With MEAM (force field), we obtain for Co5Pd3 (Pm) (+1% biaxial strain in the (100) plane) an atomic volume of 12.7 Å³/atom. With PET-OMAD-S (machine-learned potential), we obtain for monoclinic Hf3ZrTi2N6 (Pm, #6) (under biaxial strain of -0.75% in the (001) plane) an atomic volume of 10.7 Å³/atom. With DFT-PBEsol, we obtain for hexagonal thallium metal (P63/mmc, #194) (remark: doubtful: the k-mesh, or the interpolation on it, may be too coarse) an atomic volume of 29.3 Å³/atom. Measurements on Tl (P63/mmc) find a volume of 28.04 Å³/atom (5 K, diffraction). With Stillinger-Weber (force field), we obtain for trigonal Cd6Se5Te (P3m1, #156) a K0 of 51 GPa. Calculations on hexagonal W4GaAlC2 (P-6m2, #187) ([0001] axis strained uniaxially by +1%) with DFT-PBEsol yield an a-axis lattice constant of 2.990 Å, a cell length c of 13.54 Å, a density ρ of 13.56 g/cm^3, an average nearest-neighbor distance of 2.279 Å, a d_min(W–first shell) of 2.116 Å and a longest W–neighbour distance in the first coordination sphere of 2.117 Å. Calculations on trigonal Hf5NbC3N3 (P3m1, #156) with DFT-PBE yield an atomic volume of 11.9 Å³/atom. With Stillinger-Weber (force field), we obtain for rhombohedral CdHgSTe (R3m, #160) ((0001) plane strained biaxially by +3%, remaining dimensions unchanged) a lowest Γ-point phonon frequency excluding acoustic modes (imaginary reported as negative) of 54.80 cm-1. With HSE06@PBE, we obtain for hexagonal NaNbS2 (P63/mmc, #194) (under biaxial strain of -1.5% in the (10-10) plane) a calculated band-gap energy of 1.03 eV.